First-principles data

PBE gives a (110) slab of CNZr2 [P4/mmm] (thickness t = 4.7 Å) a workfunction of 2.57 eV.
r2SCAN gives a (10-10) slab of CoSiTi [P-62m] (thickness t = 15.6 Å) a workfunction of 3.95 eV.
In experiments on MoSi2 (I4/mmm), the work function is 4.73 eV. rVV10 gives the (001) surface of alpha-MoSi2 [I4/mmm] (7.8 Å film) a workfunction of 4.56 eV.
PBE predicts that a (11-20) slab of MoN2Zr [P-6m2] (thickness t = 7.5 Å) has a workfunction of 3.70 eV.
PBE predicts that a (110) slab of B2 iron rhodium (thickness t = 12.8 Å) has a workfunction of 4.76 eV.
Experiment gives CoSi (P213) a work function of 4.87 eV (polycrystal). PBEsol gives a (001) slab of B20 cobalt monosilicide (thickness t = 11.0 Å) a workfunction of 4.58 eV.
r²SCAN+SOC gives a (110) film of AgCuNiSn (about 9 Å thick) a workfunction of 4.43 eV.
PBE predicts that a (11-20) slab of N2NbV [P3m1] (thickness t = 7.8 Å) has a workfunction of 3.88 eV.
Experiment gives In (I4/mmm) a work function of 4.1 eV. PBEsol predicts that the (001) surface of In [I4/mmm] (11.3 Å film) has a workfunction of 4.09 eV.
PBEsol gives a (10-10) slab of HfOs2 [P63/mmc] (thickness t = 13.5 Å) a workfunction of 3.78 eV.
PBE predicts that a (001) film of hafnium carbide (HfC) (about 12 Å thick, with zirconium in place of the outermost hafnium) has a workfunction of 3.93 eV.
SCAN predicts that a (0001) film of silver (Ag) (about 7 Å thick, with gold in place of the outermost silver) has a workfunction of 5.16 eV.
r2SCAN predicts that a (110) slab of Ge4NbTi [F222] (thickness t = 4.3 Å) has a workfunction of 4.39 eV.
r2SCAN predicts that a sheet of titanium disulfide (TiS2) [P-3m1] (4 monolayers) has a workfunction of 5.95 eV.
Experimentally, C (graphene, P63/mmc) has a work function of 4.6 eV (monolayer). LDA predicts that a sheet of rhombohedral graphite (carbon) [R-3m] (1 ML) (remark: doubtful) has a workfunction of 4.49 eV.
In experiments on Co (fcc, Fm-3m), the work function is 5 eV. PBE predicts that the (111) surface of Co [Fm-3m] (15.9 Å film) (remark: doubtful) has a workfunction of 5.21 eV.
r2SCAN gives a (100) slab of O4TiW [I-4m2] (thickness t = 5.8 Å) a workfunction of 4.06 eV.
PBEsol gives a (0001) film of Co3Ta (about 10 Å thick, with silver in place of the outermost cobalt) a workfunction of 5.13 eV.
r²SCAN+SOC gives a (100) slab of CNTa2 [Imm2] (thickness t = 7.4 Å) a workfunction of 4.48 eV.
r2SCAN gives a (001) film of BiSn (about 10 Å thick, with gallium in place of the outermost tin) a workfunction of 4.24 eV.
PBE predicts that a (010) film of CoFe (film thickness ~8 Å, {110}-oriented with respect to the parent cubic axes, Ru in place of the outermost Fe) has a workfunction of 4.87 eV.
As measured, Ti2O3 (R-3c) has a work function of 3.9 eV (single crystal, (10-12) face, UHV cleaved). LAK gives the (001) surface of Th2S3-type Ti2O3 [Pnma] (8.1 Å film) a workfunction of 3.48 eV.
r2SCAN gives a (11-20) film of CoPdNi (about 8 Å thick, with Fe for the outermost Pd) a workfunction of 4.04 eV.
PBE gives a (010) slab of BCoFe [Ima2] (thickness t = 10.1 Å) a workfunction of 3.83 eV.
PBEsol gives a (100) slab of AuGeSc [P4/nmm] (thickness t = 9.5 Å) a workfunction of 3.79 eV.
r²SCAN+rVV10 predicts that a (110) slab of LiPd2Sn [Fm-3m] (thickness t = 8.9 Å) has a workfunction of 4.34 eV.
PBE gives a (11-20) slab of CGeSi2 [P3m1] (thickness t = 8.5 Å) a workfunction of 4.25 eV.
PBEsol gives a (100) slab of B2Co2La [I4/mmm] (thickness t = 7.1 Å) a workfunction of 3.91 eV.
Experimentally, Au (fcc, (110) 1x2 reconstructed, Fm-3m) has a work function of 5.28 eV ((110) face, UPS secondary electron cut-off). PBEsol predicts that a (110) slab of gold (Au) [Im-3m] (thickness t = 9.2 Å) has a workfunction of 5.29 eV.
vdW-DF-cx predicts that the (10-10) surface of CoAu3Cu2Sn6 [P-3m1] (10.8 Å film) has a workfunction of 4.24 eV.
PBEsol predicts that a (110) slab of AlNbRu2 [P4/mmm] (thickness t = 6.6 Å) has a workfunction of 4.53 eV.
LDA gives a (100) slab of NiPtSi2 [Pmn21] (thickness t = 5.2 Å) a workfunction of 4.94 eV.